DFT results

| crystal | space group | system | expt. | functional | result |
|---|---|---|---|---|---|
| Pb2CGe | P-4m2 | - | - | LDA | density of states N(E) averaged over approximately E_F ± 0.2 eV 0.311 states/eV per atom; Fermi-surface average of v_F 3.933 10⁵ m/s; elastic stiffness constant C11 59.81 GPa; elastic stiffness constant C12 78.60 GPa; elastic stiffness constant C13 54.12 GPa; elastic stiffness constant C33 72.31 GPa |
| rammelsbergite (NiAs2) | - | -0.8% equibiaxial strain in (001) | - | r2SCAN+rVV10 | density of states N(E) averaged over approximately E_F ± 0.2 eV 0.347 states/eV per atom |
| Pt-Au compound PtAu | P-6m2 | under uniaxial strain of +0.5% in the [0001] direction | - | MS2 | density of states N(E) averaged over approximately E_F ± 0.2 eV 0.503 states/eV per atom; Fermi-surface average of v_F 7.365 10⁵ m/s; strain-induced change in total energy 0.324 meV/atom; uniaxial tensile stress (negative in compression) 1.086 GPa |
| Ir-Zn-Ga compound Ir2ZnGa2 | I4/mmm | - | - | LAK | density of states N(E) averaged over approximately E_F ± 0.2 eV 0.478 states/eV per atom |
| tungsten molybdenum nitride (WMoN2) | P-3m1 | shear strain of +4.5% between the [0001] and [1-100] directions | - | PBE | density of states N(E) averaged over approximately E_F ± 0.2 eV 0.459 states/eV per atom; Fermi-surface average of v_F 7.023 10⁵ m/s; strain-induced change in total energy 17.27 meV/atom; τ 12.13 GPa |
| τ-MnAl | P4/mmm | - | MnAl (τ, P4/mmm): ordered moment = 1.94 μB (for Mn) | RPBE | density of states N(E) averaged over approximately E_F ± 0.2 eV 0.533 states/eV per atom; Fermi-surface average of v_F 4.722 10⁵ m/s; spin polarization near the Fermi level -41.86 %; largest atomic spin magnetic moment 2.328 μB |
| In-Sn compound In2Sn5 | C2/m | - | - | RPBE | density of states N(E) averaged over approximately E_F ± 0.2 eV 0.513 states/eV per atom |
| InH2F | P4/mmm | - | - | LAK | density of states N(E) averaged over approximately E_F ± 0.2 eV 0.046 states/eV per atom |
| NaCl-type VH | - | - | - | SCAN | density of states N(E) averaged over approximately E_F ± 0.2 eV 0.763 states/eV per atom; Fermi-surface average of v_F 2.850 10⁵ m/s |
| ReMoW2SeS7 | - | 2D sheet | - | PBEsol | density of states N(E) averaged over approximately E_F ± 0.2 eV 0.460 states/eV per atom; spin polarization near the Fermi level 32.59 %; largest atomic spin magnetic moment 0.316 μB |
| TiWC | P3m1 | - | - | PBE | density of states N(E) averaged over approximately E_F ± 0.2 eV 0.327 states/eV per atom; Fermi-surface average of v_F 2.187 10⁵ m/s |
| titanium chromium carbide (TiCrC2) | R-3m | ε_biax = +1.6% in the (0001) plane, all other strains zero | - | PBE | density of states N(E) averaged over approximately E_F ± 0.2 eV 0.561 states/eV per atom; Fermi-surface average of v_F 2.593 10⁵ m/s |
| ZnGeN2 | P-6m2 | pressure: 4 GPa | - | LDA | density of states N(E) averaged over approximately E_F ± 0.2 eV 0.301 states/eV per atom |
| iridium magnesium nitride (Ir3MgN) | Pm-3m | - | - | PW91 | density of states N(E) averaged over approximately E_F ± 0.2 eV 0.796 states/eV per atom |
| Co-Cu-Sn compound CoCuSn2 | P-3m1 | - | - | r²SCAN | density of states N(E) averaged over approximately E_F ± 0.2 eV 0.583 states/eV per atom; Fermi-surface average of v_F 5.914 10⁵ m/s |
| zirconium indium silicide (Zr2InSi) | P63/mmc | - | - | LDA | density of states N(E) averaged over approximately E_F ± 0.2 eV 0.619 states/eV per atom |
| Ni3TeP3Cl3 | R3 | under uniaxial strain of +1.6% in the [0001] direction | - | LDA | density of states N(E) averaged over approximately E_F ± 0.2 eV 0.632 states/eV per atom; strain-induced change in total energy 0.459 meV/atom; uniaxial tensile stress (negative in compression) 0.452 GPa |
| W-Re compound WRe2 | Fmmm | - | - | PBEsol | density of states N(E) averaged over approximately E_F ± 0.2 eV 0.938 states/eV per atom |
| Hg2SeTe | R-3m | - | - | r²SCAN | density of states N(E) averaged over approximately E_F ± 0.2 eV 0.567 states/eV per atom; Fermi-surface average of v_F 5.914 10⁵ m/s |
| CoNi2Si6 | P-3m1 | - | - | revPBE | density of states N(E) averaged over approximately E_F ± 0.2 eV 0.167 states/eV per atom |
| VNb4C2N3 | P-6m2 | under uniaxial strain of -0.75% in the [11-20] direction | - | PBE+SOC | density of states N(E) averaged over approximately E_F ± 0.2 eV 0.485 states/eV per atom |
| Ni5Ge2Si3 | C2/m | - | - | r²SCAN | density of states N(E) averaged over approximately E_F ± 0.2 eV 0.467 states/eV per atom |
| awaruite (FeNi3) | - | - | ordered moment = 2.97 μB (for Fe, neutron diffraction) | PBEsol | density of states N(E) averaged over approximately E_F ± 0.2 eV 0.748 states/eV per atom; spin polarization near the Fermi level -58.92 %; largest atomic spin magnetic moment 2.844 μB; Drude ħω_p (rms average over x, y and z) 5.933 eV; ρ × λ (directional average) 8.337 10⁻¹⁶ Ω m² |
| barium strontium ruthenium oxide (BaSrRu2O6) | P4/mmm | - | - | LAK | density of states N(E) averaged over approximately E_F ± 0.2 eV 0.253 states/eV per atom; spin polarization near the Fermi level -66.82 %; largest atomic spin magnetic moment 1.441 μB |
| nickel telluride (NiTe) | R3m | - | - | optB86b-vdW | density of states N(E) averaged over approximately E_F ± 0.2 eV 0.576 states/eV per atom |
| NiSi2 | Fm-3m | -1% uniaxial strain along [111] | - | PBE | density of states N(E) averaged over approximately E_F ± 0.2 eV 0.303 states/eV per atom; Fermi-surface average of v_F 6.773 10⁵ m/s; strain-induced change in total energy 0.808 meV/atom; uniaxial tensile stress (negative in compression) -1.952 GPa |
| sodium cobalt nickel oxide (Na2CoNiO4) | P-3m1 | ε_biax = +1.6% in the (0001) plane, all other strains zero | - | PBEsol | density of states N(E) averaged over approximately E_F ± 0.2 eV 0.356 states/eV per atom; spin polarization near the Fermi level 76.35 %; largest atomic spin magnetic moment 0.738 μB; strain-induced change in total energy 5.311 meV/atom; direction-averaged in-plane stress σ_ip (positive for tension) 5.746 GPa |
| FeCuSeTe | Pmm2 | same cell size and shape as MnFeSeTe | - | rev-vdW-DF2 | density of states N(E) averaged over approximately E_F ± 0.2 eV 0.705 states/eV per atom; Fermi-surface average of v_F 2.858 10⁵ m/s; spin polarization near the Fermi level -6.17 %; largest atomic spin magnetic moment 2.284 μB |
| Ti2CN | P4/mmm | +1.5% equibiaxial strain in (100) | - | PBEsol | density of states N(E) averaged over approximately E_F ± 0.2 eV 0.314 states/eV per atom; Fermi-surface average of v_F 6.013 10⁵ m/s; strain-induced change in total energy 7.928 meV/atom; direction-averaged in-plane stress σ_ip (positive for tension) 8.843 GPa |
| BaCd4La | F-43m | - | - | r²SCAN | density of states N(E) averaged over approximately E_F ± 0.2 eV 0.623 states/eV per atom |
| antiperovskite ZnCNi3 | - | - | - | PBE | density of states N(E) averaged over approximately E_F ± 0.2 eV 0.843 states/eV per atom |
| platinum nickel silicide (PtNiSi2) | Pmn21 | under uniaxial strain of +0.75% in the [010] direction | - | r²SCAN | density of states N(E) averaged over approximately E_F ± 0.2 eV 0.255 states/eV per atom |